Computed values

At the r²SCAN level, Ga1 Rh1 Ti1 V1 (F-43m) shows a computed energy separation between the highest filled and lowest empty states of 0.153 eV.

According to r²SCAN, a neutral Ag interstitial in SrAg6Zn6 (C2/m) (26-atom cell) has a largest host-atom relaxation distance of 1.890 Å.

At the PET-OMAD-S (machine-learned potential) level, a bismuth-for-selenium substitution (Bi_Se) (site 2 of 3) in P1 Se3 Sn1 (P2_1/c) (site fraction 1/24) shows a substitutional energy of 0.99 eV.

At the BEEF-vdW level, Heusler ErPd2In shows a net magnetization of 0.66 μB per atom.

At the PBEsol+SOC level, Cl6 Cs2 Mn1 (110) (Fm-3m) (3.6 Å thin film) shows an ionization potential of 6.54 eV.

At the TM level, Pd3 Ta1 (P2_1/m) (remark: doubtful: it includes the strain energy of another functional's geometry) shows a formation enthalpy of -0.47 eV per atom. As measured, Pd3 Ta1 (I4/mmm) has a formation enthalpy of -144.4 kJ/mol (direct synthesis calorimetry at 1473 K).

According to r²SCAN, ordered Sn0.75Si0.25O2 (P-4m2) (remark: doubtful) has a direction-averaged hole mass m_h (harmonic mean) of 3.428 m0.

According to PBEsol, a slab model of the (100) surface of Pt1 Zn3 (approx. thickness 8 Å, Ni instead of the outermost Pt) (remark: doubtful) has a WF of 4.48 eV.

At the r2SCAN-L level, an iodine-for-sulfur substitution (I_S) (site 1 of 4) in 6R-tantalum disulphide (doped with 6.25% iodine) (remark: doubtful: the cells may differ in a second way, such as a distortion that only some of them made, so their differences needn't come from the stated change) shows a density of states N(E) averaged over approximately E_F ± 0.4 eV of 0.555 states/eV per atom.

At the r²SCAN level, La1 Na2 S2 Te2 Y1 (P2/m) shows an atomic volume of 29.4 Å³/atom.

At the MACE-MPA-0 (machine-learned potential) level, a neutral indium vacancy (V_In) (next to 3 P and 1 Sb) in As1 In4 P2 Sb1 (P3m1) (supercell size: 32 atoms, reference: pure elements) shows a defect formation enthalpy ΔH_f of 2.07 eV.

At the PET-OMAD-S (machine-learned potential) level, a thallium-for-indium substitution (Tl_In) (11-fold site) in Ag6 In4 Sr1 (P3) (site fraction 1/12) shows a substitutional energy of 0.35 eV.

At the PBEsol level, Pd3 Ru1 Sc4 (110) (P4/mmm) (4.5 Å thin film) shows a WF of 3.66 eV.

At the HSE06 level, a neutral interstitial hydrogen atom (H_i) in Al2 Ga3 In1 N6 (C222) (supercell size: 24 atoms, reference: pure elements) (remark: doubtful: it includes the strain energy of another functional's geometry) shows a defect formation enthalpy ΔH_f of 3.16 eV.

According to GW (G₀W₀@r2SCAN), S1 Se2 Sr3 (010) (Immm) (6.1 Å thin film) has a computed energy band gap of 4.73 eV.

According to PET-MAD-S 1.6 (machine-learned potential), BaAl2Se4 (Cccm) has a Hill shear modulus of 18.28 GPa, a modulus of elasticity (Hill average) of 45.71 GPa, a ν_VRH of 0.250, a v_L (polycrystal) of 3.650 km/s, a polycrystalline transverse sound velocity of 2.107 km/s and a θ_D^el of 226.1 K.